When tetragonal ordered Sn0.5Ge0.25Si0.25 (P-4m2) (biaxial ε∥ = +1.2%, (001) plane) is calculated with B3PW91, the calculated Eg^dir is 0.158 eV. When cubic GaAs (+1.2% [110] uniaxial strain) is calculated with Tersoff (force field), the mean atomic volume is 22.7 Å³/atom. In experiments on unstrained GaAs (F-43m), the volume is 22.59 Å³/atom (diffraction). We ran SevenNet-0 (machine-learned potential) on zinc-blende AlAs (F-43m) (+3% uniaxial strain along [001]) and found that its mean atomic volume is 23.7 Å³/atom. When unstrained AlAs (F-43m) is measured, the volume is 22.67 Å³/atom (diffraction). When c-BN is calculated with DFT-LDA, the calculated Eg^dir is 8.817 eV. Experimentally, BN (hexagonal (layered), P63/mmc) has a smallest direct gap of 6.42 eV (film, 300 K, photocurrent excitation spectroscopy).